Tl2Ge7S8 [P21/c] by HSE06 -> isolated monolayer bandgap (HSE06) 1.57 eV
Cu2Ta4O11 [C2/c] by r²SCAN -> K0 189 GPa
ScAlO3 [P63cm], (11-20) surface by r²SCAN -> ionization potential 6.51 eV
CsSi3BP4 [P21/m] by r2SCAN with spin-orbit coupling -> band gap calculated with r2SCAN including spin-orbit coupling 1.69 eV
NiPd3Si4 [Pm] by r²SCAN -> volume 14.1 Å³ per atom
Ti8C2N5 [Immm] by r²SCAN -> shear modulus G 174 GPa, Young's modulus (Y) 426 GPa
berlinite (AlPO4) [P3121] by r²SCAN -> optical dielectric constant calculated with r2SCAN 2.36; vs measured: electronic permittivity = 2.32 (in the basal plane, optical value quoted from Weber's handbook)
HgB4Se4 [P-3m1] by r²SCAN -> crystal density 5.65 g/cc, formation energy with respect to competing phases 64 meV atom⁻¹, cohesive energy per atom 4.10 eV atom⁻¹